DFT results

[r2SCAN+SOC] Ta₂PtGa₃ (space group R-3m, No. 166): E_form = -0.40 eV atom⁻¹
[HSE12s] Fe₃PbSn₂ (space group P6/mmm, No. 191) (remark: not the ground state; doubtful): cell volume per atom = 20.7 Å³ per atom
[BLYP] Mg₃ZnGe₂O₈ (space group R-3m, No. 166): average high-frequency dielectric constant = 3.477, orientationally averaged refractive index in the long-wavelength limit = 1.865, birefringence (ne − no) = -0.039
[r2SCAN+SOC] Ba₂Sr₃Pt (space group C2/m, No. 12): calculated band-gap energy = 0.00 eV
[MACE-MPA-0 (machine-learned potential)] Ca₂BiSbO₆ (space group R-3, No. 148) (remark: without LO-TO splitting): highest optical phonon frequency at Γ = 656 cm^-1
[r²SCAN] LuInTa₂O₈ (space group Cm, No. 8): density = 7.446 g cm⁻³, mean nearest-neighbour distance = 1.953 Å, unit cell dimension a = 13.25 Å, b-axis lattice constant = 3.920 Å, c lattice constant = 7.002 Å, β (conventional cell) = 107.0 deg
[PET-OMat-S (machine-learned potential)] wurtzite lithium chloride: cell volume per atom = 20.9 Å³ per atom; vs expt.: LiCl (Fm-3m): volume = 17.00 Å³/atom (diffraction)
[PBEsol] C15 NbCr₂ (space group Fd-3m, No. 227), +0.8% uniaxial strain along [001]: cell volume per atom = 13.5 Å³ per atom; vs expt.: unstrained NbCr2 (Fd-3m): volume = 14.13 Å³/atom (diffraction)